KLaO2 [R-3m], partner: Al(111) by r2SCAN with HSE06's edges => Schottky barrier for electrons against Al(111) by r2SCAN with HSE06's edges 4.31 eV, Schottky barrier for holes against Al(111) by r2SCAN with HSE06's edges 0.93 eV
In0.3125Ga0.6875As0.6875P0.3125/In0.5625Al0.4375P heterostructure on In0.125Ga0.875As(001) by HSE06 + spin-orbit coupling => electron barrier from the first layer into the second 0.340 eV, hole barrier from the first layer into the second 0.625 eV, computed first layer's gap 1.21 eV, computed second layer's gap 2.18 eV
Na3LiZn2Si2S8 [P-4] by DFT (r2SCAN) => density 2.47 g/cm³, energy above competing phases 40 meV/atom, cohesive energy 3.66 eV/atom
CoSi2/InAs (110) interface by r2SCAN with HSE06 band edges (remark: this method failed a lab check: a barrier's change between two contacts on one III–V crystal; this method failed a lab check: a barrier's change between two nitrides or other such compounds on Si or Ge) => electron barrier -0.410 eV, hole barrier 0.659 eV
P63/mmc Zr3Al3C5(0001) on Fm-3m CdF2(111) by r2SCAN+rVV10 (remark: this method failed a lab check: work of separation) => work of separation 2.77 J/m²
cubic LiCl (100)/cubic AlP (110), lattice match 2 by r2SCAN+rVV10 => work of separation 0.363 J/m², shortest distance across 2.32 Å, interface dipole -1.19 eV
zinc orthosilicate (Zn2SiO4) [I-42m] by DFT (r2SCAN) => volume 12.3 Å³ per atom [measured: Zn2SiO4 (R-3): volume = 12.52 Å³/atom (diffraction)]
Zr4Ta5Os2Al(011) slab [Amm2] by DFT (r2SCAN) => surface energy 2.32 J/m²